DFT results

Crystal  Symmetry  Case  experiment  Theory  Calculated electronic band gap [eV]
Sr3Sc2O6  R-3c  -  -  DFT-HSE06  5.21
AgMg15Si16O48  Cmm2  -  -  HSEsol  1.99
ZnAlON  Pmc2_1  -  -  DD-RSH-CAM with spin-orbit coupling  4.47
Ti3GeO8  P2/m  -  -  PBE0  4.02
LiZn14Ge16AsO48  R3  spin-unpolarized  -  r2SCANh  3.29
Cu2Ga2TeSe3  C2  -  -  DD-r2SCANH with spin-orbit coupling  1.15
Li3Cu2O4  C2/m  -  -  DFT-r2SCAN  0.00
Ca7Mg4CdO12  P3m1  -  -  PBE0  5.82
Sn2Sb2Te4S  P-3m1  -  -  DFT-HSE06  0.51
Mg7Cd24BeTe32  Fmm2  -  -  HSEsol  1.86
YbAlB4  Pbam  -  band gap = 0 eV (α, a metal, no gap)  DFT-PBEsol  0.00
ReTe2  P-1  -  -  DFT-HSE06  0.88
CaMoO4  P4/nbm  -  CaMoO4 (I41/a): band gap = 4.76 eV (single crystal, optical absorption edge)  DFT-HSE06  4.37
Gd8TaNb7O32  C2  -  -  DFT-r2SCAN  4.14
MnAu3In20Se32  Fmm2  -  -  r2SCAN+rVV10  0.00
LiCuGa2S4  I-4  -  -  HSE06+D3  3.18
Cu2MgSiSe3S  Pmn2_1  -  -  DFT-HSE06  2.42
Gd3Pt4Zn4  Immm  -  -  DFT-r2SCAN  0.00
SrNb2O6  Pnma  -  SrNb2O6 (P21/c): band gap = 4.18 eV (powder, UV-vis diffuse reflectance absorption edge)  DFT-HSE06  4.44
Lu17Al6HfO36  P1  -  -  DFT-HSE06  1.09
Y2Zr2O7  Fd-3m  -  -  G0W0 with spin-orbit coupling  4.94
SiSe2  Ibam  -  SiSe2 (phase not stated): band gap = 2.4 eV  HSE06+D3  2.45
Zn2GeSiN4  P2_1  -  -  DD-r2SCANH with spin-orbit coupling  4.80
Hf4ZrN6  Cmcm  -  -  DFT-HSE06  0.00